| Compound | Symmetry | experiment | Theory | Result |
|---|---|---|---|---|
| Sr2NiWO6 | I4/m | band gap = 3.3 eV (powder, UV-vis diffuse reflectance) | PBEsol+DMFT at 600 K, paramagnetic | largest instantaneous local magnetic moment along one axis from DMFT 1.90 Bohr magnetons; largest screened local moment along one axis from paramagnetic DMFT 1.9 Bohr magnetons; PM-phase electronic gap within DMFT 2.9 eV |
| UPt2Ge2 | P4/nmm, no. 129 | - | r2SCAN | density 13.68 g/cm3; energy relative to competing phases -46 meV/atom; energy of cohesion 5.67 eV atom⁻¹; density of states at the Fermi level 0.45 per eV per atom |
| K4V2O7 | C2/m, no. 12 | - | r2SCAN | density 2.51 g/cm3; energy relative to competing phases 87 meV/atom; energy of cohesion 4.89 eV atom⁻¹ |
| CeOs4B4 | P42/n | - | PBE | average volume per atom 12.8 Å^3/atom |
| FeSn2F6 | C2, no. 5 | - | r2SCAN+U | net spin moment 0.00 μB/atom |
| Cs2ZnSiO4 | I-4, no. 82 | - | r2SCANh | net spin moment 0.00 μB/atom |
| K2Ba2W3O12 | C2, no. 5 | - | HSE06 | theoretical direct band gap 6.08 eV |
| KZn2(BO3)Cl2 | R32, no. 155 | - | r2SCAN | formation energy -2.04 eV atom⁻¹ |
| PtS2 | P21/c, no. 14 | - | r2SCAN+D4 | net spin moment 0.00 μB/atom |
| YZnPO | R-3m, no. 166 | - | HSE06 under pressure (with r2SCAN's cells and pressures) | HSE06 band gap volume deformation potential -1.47 eV; derivative of the minimum direct HSE06 bandgap with respect to ln V -1.61 eV |
| AlOF | Pmmn, no. 59 | - | r2SCAN | average volume per atom 10.1 Å^3/atom |
| SrMgFeH5 | I4/mmm | - | r2SCAN | density 3.58 g/cm3; energy relative to competing phases 99 meV/atom; energy of cohesion 2.84 eV atom⁻¹ |
| ordered Li4Sn0.5Si0.5 | R-3m, no. 166 | - | r2SCAN | net spin moment 0.00 μB/atom |
| SrGe2O5 | P-1 | - | HSE06 | net spin moment 0.00 μB/atom |
| AsCl5 | Pmmn, no. 59 | - | r2SCAN | net spin moment 0.00 μB/atom |
| FeCr2O6 | P42/mnm | - | r2SCAN+U | average volume per atom 9.7 Å^3/atom |
| CaBi2HgO4 | P4/mmm, no. 123 | - | r2SCAN+rVV10 | shear modulus 26 GPa; E-modulus 66 GPa |
| BiMnO3 | C2/c, no. 15 | BiMnO3 (perovskite): density = 8.43 g/cm³ (from unit-cell volume) | r2SCAN+U | density 8.41 g/cm3 |
| CuMg3AlS5 | P3m1, no. 156 | - | HSE06 | theoretical direct band gap 1.33 eV; density 2.97 g/cm3; energy relative to competing phases 81 meV/atom |
| LaCl | Fm-3m, no. 225 | - | PBE | net spin moment 0.00 μB/atom |
| CsCaP | P4/nmm, no. 129 | - | r2SCAN+rVV10 | net spin moment 0.00 μB/atom |
| LaBe2H7 | Pa-3, no. 205 | - | HISS | band gap calculated with HISS 4.92 eV; theoretical difference between the lowest direct and fundamental band gaps (E_dir − E_g) in HISS 0.21 eV |
| Cd3MnS4 | P-43m | - | r2SCAN | site magnetic moment (max.) 4.23 Bohr magnetons; magnetization 0.00 T; energy by which FM order is favored over the best competing order -8 meV per magnetic atom |
| BaSrPdH4 | Pnma, no. 62 | - | DD-r2SCANH with spin-orbit coupling | E_g^dir − E_g (DD-r2SCANH) 0.14 eV |
| NaCrAs | Pnma, no. 62 | - | r2SCAN+rVV10 | net spin moment 1.33 μB/atom |
| TiPtBe2 | Fm-3m, no. 225 | - | r2SCAN | density 9.34 g/cm3; energy of cohesion 5.11 eV atom⁻¹; density of states at the Fermi level 0.53 per eV per atom |
| Rb2Sr2Ir2O9 | P-6m2, no. 187 | - | r2SCAN | theoretical direct band gap 1.13 eV |
| K2FeO4 | C2/m, no. 12 | - | r2SCANh | energy gap at the r²SCANh level 2.88 eV; r²SCANh direct–fundamental gap difference 0.00 eV |
| Rh5PtB2 | Pmn21 | - | r2SCAN | theoretical electronic band gap 0.00 eV |
| Co5Be4P | R-3m, no. 166 | - | r2SCAN | density 6.89 g/cm3; energy relative to competing phases 10 meV/atom; energy of cohesion 4.57 eV atom⁻¹; density of states at the Fermi level 0.27 per eV per atom |
| Li7TbCd2 | P4/mmm, no. 123 | - | r2SCAN | density 3.38 g/cm3; energy relative to competing phases 26 meV/atom; density of states at the Fermi level 0.51 per eV per atom |
| LiSi2N3 | Cmc21 | - | r2SCAN | density 3.00 g/cm3; energy of cohesion 5.54 eV atom⁻¹ |